DFT results

We ran PBEsol on orthorhombic Cs<sub>2</sub>VI<sub>3</sub>F (Immm, No. 71) (+2% uniaxial strain along [010]) and found that its lowest optical phonon at the zone centre (negative if imaginary) is 25.17 cm⁻¹.
When rhombohedral Zr<sub>3</sub>Te<sub>2</sub>Se (R32, No. 155) is calculated with PET-OMat-S (machine-learned potential) (remark: without LO-TO splitting), the highest zone-center phonon frequency is 229 cm-1.
We ran r²SCAN on orthorhombic HfIrCu (Cmcm, No. 63) and found that its lowest optical phonon at the zone centre (negative if imaginary) is 86.44 cm⁻¹.
When CsRbAu2 (P4/mmm) is calculated with PBEsol, the formation energy is -0.14 eV/atom.
We ran HSE12+SOC on TiW2 (Fd-3m) and found that its density of states within about 0.2 eV of the Fermi level is 0.267 states/eV per atom.
We ran MS-PBEl on orthorhombic CdCuSb<sub>2</sub> (Amm2, No. 38) (on the lattice of AuCuSb2) and found that its density of states within about 0.2 eV of the Fermi level is 0.312 states/eV per atom and its mean Fermi velocity is 10.84 10⁵ m/s.
We ran PBEsol on AlB2-type MgB<sub>2</sub> (P6/mmm, No. 191) and found that its bulk modulus is 153 GPa. When it is measured, the bulk modulus is 143.9 GPa (ceramic, resonant ultrasound spectroscopy).
When InBN2 (P-4m2) (+3% uniaxial strain along [001]) is calculated with SevenNet-l3i5+D3(BJ) (machine-learned potential), the energy relative to the unstrained cell is 7.605 meV/atom and the uniaxial stress, positive in tension is 8.169 GPa.
We ran PBEsol on tetragonal Hf<sub>3</sub>Co (P4/mmm, No. 123) and found that its mean Fermi velocity is 3.102 10⁵ m/s.
When Y3InO (Pm-3m) is calculated with WC, the formation energy is -1.58 eV/atom.
When rhombohedral K<sub>4</sub>BeAs<sub>2</sub> (R-3m, No. 166) is calculated with PBEsol (remark: without LO-TO splitting), the highest zone-center phonon frequency is 777 cm-1.
When hexagonal CrSi<sub>2</sub> (-1% biaxial strain in the (0001) plane) is calculated with PET-MAD-S 1.6 (machine-learned potential), the volume is 11.5 Å³/atom. When unstrained CrSi2 (P6422) is measured, the volume is 12.02 Å³/atom (diffraction).
We ran PET-MAD-S 1.6 (machine-learned potential) on ilmenite-type ZnSnO3 (R-3) (+1.2% uniaxial strain along [0001]) and found that its energy relative to the unstrained cell is 0.932 meV/atom and its uniaxial stress, positive in tension is 2.155 GPa.
When orthorhombic CaZnHgF<sub>6</sub> (Imm2, No. 44) is calculated with PBEsol, the volume is 12.6 Å³/atom.
When rhombohedral Ge<sub>4</sub>Sn (R3m, No. 160) is calculated with r²SCAN, the density is 5.381 g/cm³, the mean distance to the nearest neighbour is 2.495 Å, the lattice constant a is 4.149 Å, the lattice constant c is 50.83 Å and the mean distance from the Sn site to its 4 nearest neighbours is 2.602 Å.
We ran PBEsol on Ti3Pt4 (I4/mmm) and found that its bulk modulus is 196 GPa.
When tetragonal HfZrSn<sub>2</sub>As<sub>2</sub> (P4mm, No. 99) is calculated with optB88-vdW, the density of states within about 0.2 eV of the Fermi level is 0.481 states/eV per atom.
When CoPb2 (I4/mcm) is calculated with r²SCAN, the density of states within about 0.2 eV of the Fermi level is 0.721 states/eV per atom, the shear modulus (Hill average) is 31.82 GPa, the Young's modulus (Hill average) is 84.77 GPa, the elastic constant C11 is 151.2 GPa, the elastic constant C12 is 48.36 GPa and the elastic constant C13 is 53.58 GPa.
We ran PBEsol on rhombohedral HgBiP (R3m, No. 160) and found that its lowest optical phonon at the zone centre (negative if imaginary) is 36.41 cm⁻¹.
When orthorhombic SnSi<sub>11</sub> (Pmm2, No. 25) is calculated with PBEsol, the bulk modulus is 87 GPa.
When monoclinic MgSiP<sub>2</sub> (Cm, No. 8) is calculated with r²SCAN, the formation energy is -0.46 eV/atom.
We ran rev-vdW-DF2 on Sc2BiSe (R-3m) (on the lattice of In2BiSe) and found that its lowest optical phonon at the zone centre (negative if imaginary) is 76.97 cm⁻¹.
When tetragonal Sc<sub>3</sub>OsRuAu (I4/mmm, No. 139) is calculated with HSE06, the density of states within about 0.4 eV of the Fermi level is 0.317 states/eV per atom, the shear modulus (Hill average) is 76.05 GPa, the Young's modulus (Hill average) is 194.3 GPa, the highest zone-centre vibration of the computed cell is 329.6 cm⁻¹, the energy of mixing from Sc3Ru2Au and Sc3Os2Au in the P4/mmm structure is -2.010 meV/atom and the Poisson's ratio (Hill average) is 0.277.
When monoclinic SrSnN<sub>2</sub>O<sub>8</sub> (C2/m, No. 12) is calculated with PBEsol, the formation energy is -0.94 eV/atom.
We ran evGW0@PBEsol on orthorhombic In<sub>2</sub>Ga<sub>4</sub>PAs<sub>5</sub> (Pmm2, No. 25) (-1.2% uniaxial strain along [001]) and found that its calculated band gap is 1.00 eV.
When α′-Ag<sub>3</sub>In (Pm-3m, No. 221) (+2.25% shear strain between [001] and [110]) is calculated with PBEsol, the lowest optical phonon at the zone centre (negative if imaginary) is 96.14 cm⁻¹.
When orthorhombic FeCo<sub>3</sub>B<sub>2</sub> (Fmm2, No. 42) is calculated with MACE-MPA-0 (machine-learned potential), the highest zone-centre vibration of the computed cell is 518.6 cm⁻¹.
We ran HISS on CuGa3P2Te2 (P-4m2) and found that its calculated smallest direct gap is 1.464 eV and its hole mass (harmonic mean over directions) is 0.266 m_e.
When α-B (at 7.5 GPa) is calculated with LDA, the volume is 6.8 Å³/atom. Experimentally, B (R-3m) at ambient pressure has a volume of 7.32 Å³/atom (diffraction).
We ran HSE06 on orthorhombic ZnGaNO (Pmc2<sub>1</sub>, No. 26) (on the lattice of ZnAlNO) and found that its calculated band gap is 2.94 eV.
We ran r²SCAN on CaMgIn (P4/nmm) (at 3 GPa) and found that its volume is 26.0 Å³/atom.
When cubic LaScF<sub>6</sub> (Fm-3m, No. 225) is calculated with PBEsol, the formation energy is -4.02 eV/atom.